BiWSbO6 (Pca21) | r2SCAN+rVV10 | average volume per atom 13.4 A^3/atom
Na<sub>6</sub>Ni<sub>3</sub>Si<sub>34</sub> (R-3m) | HSE06 | average volume per atom 18.4 A^3/atom
FeSi<sub>2</sub> (P4/mmm) | r2SCAN | average volume per atom 12.2 A^3/atom [experiment: volume = 12.88 Å³/atom (diffraction)]
LiZnGaGeP<sub>2</sub>S<sub>2</sub> (P-42<sub>1</sub>m) | HSE06 | average volume per atom 19.9 A^3/atom
Li<sub>2</sub>Rh (P6<sub>3</sub>/mmc) | r2SCAN | average volume per atom 14.5 A^3/atom
Li3Ag4Fe2Cr3O16 (Cm) | r2SCAN+U | average volume per atom 11.6 A^3/atom
LiSc<sub>4</sub>B<sub>4</sub>O<sub>2</sub>N (P-3m1) | PBEsol | average volume per atom 10.1 A^3/atom
Sc<sub>8</sub>O<sub>5</sub>N (P4/mmm) | PBEsol | average volume per atom 12.6 A^3/atom
Cd<sub>2</sub>SbI (I-42d) | r2SCAN+rVV10 | average volume per atom 37.1 A^3/atom
K2Se2 (P-62m) | r2SCAN+rVV10 | average volume per atom 33.8 A^3/atom
Zr<sub>4</sub>Nb<sub>4</sub>C<sub>3</sub>N<sub>5</sub> (P4mm) | r2SCAN | average volume per atom 11.7 A^3/atom
HfO<sub>2</sub> (C2/m) | PBE0 | average volume per atom 13.1 A^3/atom [experiment: HfO2 (P21/c): volume = 11.53 Å³/atom (diffraction)]